How well do first-principles methods describe rock-salt NbC?

Shear modulus
- experiment: 188 GPa (B1, 300 K)
- experiment: 200 GPa (cubic, 293 K)
- experiment: 198 GPa (room-temperature experiment of Brown et al. 1966)
- experiment: 167 GPa (average shear modulus)
- calculated, r²SCANh: 225 GPa
- calculated, revTPSS: 214 GPa
- calculated, PBE0: 236 GPa
- calculated, HSE06+D3: 251 GPa
- calculated, r2SCAN meta-GGA: 215 GPa
- calculated, rVV10: 194 GPa
- calculated, HSE06 hybrid DFT: 230.1 GPa
- calculated, WC: 212.6 GPa
- calculated, DFT (PBEsol): 215 GPa
- calculated, DFT-LDA: 227.1 GPa
- calculated, AM05: 217.5 GPa
- calculated, r²SCAN+D4: 218 GPa
- calculated, DFT (PBE): 204.2 GPa
- calculated, rev-vdW-DF2: 210 GPa

Resistivity at 300 K
- experiment: 19 μΩ cm
- calculated, DFT (PBEsol): 18 μΩ cm
- calculated, r2SCAN meta-GGA: 23.32 μΩ cm

Young's modulus
- experiment: 580 GPa
- experiment: 429 GPa (polycrystal, 300 K, nanoindentation)
- experiment: 455 GPa (nanoindentation)
- calculated, SevenNet-0 (machine-learned potential): 353.2 GPa
- calculated, OFR2: 512 GPa
- calculated, PW91: 509.3 GPa
- calculated, LAK: 513 GPa
- calculated, revTPSS: 523 GPa
- calculated, DFT (PBEsol): 527.6 GPa
- calculated, optB88-vdW: 483.7 GPa
- calculated, HSE06 hybrid DFT: 560.7 GPa
- calculated, vdW-DF3-opt2: 517 GPa
- calculated, DFT-LDA: 556.3 GPa
- calculated, r²SCANh: 549 GPa
- calculated, PBE0: 573 GPa
- calculated, r2SCAN meta-GGA: 524 GPa
- calculated, DFT (PBE): 501.8 GPa